Within r²SCAN, Co12Ga3Ge (No. 166) is found to have a maximum local magnetic moment of 2.16 μB, a μ_0M of 1.25 T, an absolute spin polarisation at the Fermi level of 60 % and an energetic preference for ferromagnetism over the lowest-lying alternative ordering of 41 meV per magnetic atom.
Within r²SCAN, ScAl(BO3)2 (R-3) is found to have an incompressibility of 200 GPa.
Within r²SCAN, SrTi7Co16Ge8 (No. 225) is found to have an incompressibility of 178 GPa.
Bi3SbS6 (No. 11) was studied in r²SCAN, where its formation energy equals -0.37 eV/atom.
Within r²SCAN, Tm3Al4 (No. 71) is found to have a mean atomic volume of 21.8 Å³ per atom.
Within HSE06, Zr3WN6 (No. 45) is found to have a calculated smallest direct gap of 2.39 eV and a calculated band gap with SOC of 2.36 eV.
Within r²SCAN+rVV10, the (100) surface of SiSeS (P21/c) is found to have an ionisation energy of 6.45 eV.
Pt15MoSe16 (No. 42) was studied in r²SCAN, where its mass per unit volume equals 10.20 g cm⁻³, its formation energy with respect to competing phases equals 93 meV/atom and its cohesive energy equals 4.43 eV/atom.
A neutral Cu vacancy in Cu2CdGeTe3S (Cm) was studied in r²SCAN+rVV10, where its ΔM_tot per vacancy equals 0.00 μB.
Within r²SCAN+rVV10, bismuth orthotantalate (BiTaO4) (No. 60) is found to have a mean atomic volume of 14.1 Å³ per atom. As measured, BiTaO4 (Pnna) has a volume of 13.72 Å³/atom (diffraction).
trisodium trithioarsenite (Na3AsS3) (No. 198) was studied in r²SCAN, where its net spin moment equals 0.00 μB/atom.
Within HSE06, caesium tungstate (Cs2WO4) (No. 62) is found to have a calculated smallest direct gap of 6.40 eV and a calculated band gap with SOC of 6.40 eV.
B2 IrAl was studied in PBEsol, where its mass per unit volume equals 13.63 g cm⁻³, its formation energy with respect to competing phases equals -123 meV/atom and its density of states at the Fermi energy equals 0.20 per eV per atom. Measurements on it find a density of 13.709 g/cm³ (X-ray).
Cd5ZnO6 (No. 12) was studied in r²SCAN, where its formation energy equals -1.28 eV/atom.
Within r²SCAN, Ti3CSe (No. 63) is found to have a formation energy of -1.02 eV/atom.
Pd5GeSb (No. 123) was studied in r²SCAN+rVV10, where its mass per unit volume equals 10.76 g cm⁻³, its formation energy with respect to competing phases equals 22 meV/atom, its cohesive energy equals 4.62 eV/atom and its density of states at the Fermi energy equals 0.37 per eV per atom.